DFT results

* LiSr$_2$PO (space group P4/mmm, No. 123): SevenNet-0+D3(BJ) (machine-learned potential) (remark: without LO-TO splitting) highest phonon wavenumber at q = 0 (without LO–TO splitting) 420 cm-1
* La2Ge2Se (space group R-3m), +0.75% shear strain between [0001] and [11-20]: DFT-PBEsol (remark: without LO-TO splitting) highest phonon wavenumber at q = 0 (without LO–TO splitting) 202 cm-1
* lithium magnesium zinc arsenide (Li$_2$MgZnAs$_2$) (space group P$\bar{4}$m2, No. 115): PET-OMat-S (machine-learned potential) (remark: without LO-TO splitting) highest phonon wavenumber at q = 0 (without LO–TO splitting) 391 cm-1
* MgS (magnesium sulphide) (space group P4$_2$/mnm, No. 136): DFT-r2SCAN (remark: without LO-TO splitting) highest phonon wavenumber at q = 0 (without LO–TO splitting) 368 cm-1; vs expt.: MgS (Fm-3m): highest zone-centre phonon 240 cm⁻¹ (infrared spectroscopy)